compound, space group, system, method, remark, result, expt.
NiAl (nickel monoaluminide), R-3m, "(10-10)-oriented surface, 6.2 Å film", RPBE, doubtful: it includes the strain energy of another functional's geometry, surface energy 1.26 J/m2, -
wolframite indium tantalate, P2/c, "neutral vacant O site (next to 1 In and 2 Ta), 24-atom cell, from the pure elements", MACE-MPA-0+D3(BJ) (machine-learned potential), -, formation energy 5.04 eV, -
Cd2I3Cl, R-3m, "2D form, 1 layer", r2SCAN+D3(BJ), -, electron affinity 3.92 eV, -
SiGe, Cm, "neutral vacant Ge site (next to 2 Ge and 2 Si), 30-atom cell, Ge-rich", MS2, doubtful: it includes the strain energy of another functional's geometry, formation energy 4.05 eV, -
GeSiO4, P21/c, "neutral O vacancy (next to 1 Ge and 2 Si), 36-atom cell, from the pure elements", MACE-MPA-0 (machine-learned potential), -, formation energy 5.28 eV, -
Na2PdAs2 (100) surface, Cmcm, 12.0 Å film, DFT-PBE, -, ionization energy 3.12 eV, -
Rb2S, -, "(111) film, about 9 Å thick, with Cs for the outermost Rb", DFT-PBE, -, calculated smallest direct gap 1.781 eV, -
GeSi3O8, C2/m, -, rigid-ion Morse (force field), -, volume 8.6 Å³/atom, -
In (indium), -, "(001) slab, about 11 Å thick, with Al for the outermost In", DFT-PBEsol, -, mean distance to the nearest neighbour 3.124 Å; height between the outermost atoms 8.637 Å; distance from a replaced site to the nearest atom of the rest of the film 3.065 Å, -
Y4HfZrO10, Amm2, "Sc substituting for Y (site 1 of 2), 1 in 8", DFT-r2SCAN, doubtful: it includes the strain energy of another functional's geometry, substitution energy 0.33 eV, -
WPt (001) surface, Pmma, 10.0 Å film, rev-vdW-DF2, -, density of states within about 0.2 eV of the Fermi level 0.819 states/eV per atom, -
Ca3P2O8, R-3m, -, DFT-r2SCAN, -, formation energy -3.17 eV/atom, "Ca3P2O8 (phase not stated): formation enthalpy -4117.1 kJ/mol, or -3.2824 eV/atom (298 K)"
rhombohedral antimony, R-3m, -, DFT (LDA), -, lattice constant a 4.308 Å; lattice constant c 10.97 Å, "a = 4.308, c = 11.274 Å"
ZrSnSSe3, P3m1, "Sn-site Sb, 1 in 4", LAK, doubtful: it includes the strain energy of another functional's geometry, substitution energy 0.91 eV, -
Li2NbBiO6, R-3, -, MACE-MPA-0+D3(BJ) (machine-learned potential), without LO-TO splitting, highest zone-center phonon frequency 730 cm-1, -
TiGeSi (100) surface, Fdd2, 6.1 Å film, DFT (LDA), -, work function 4.26 eV, -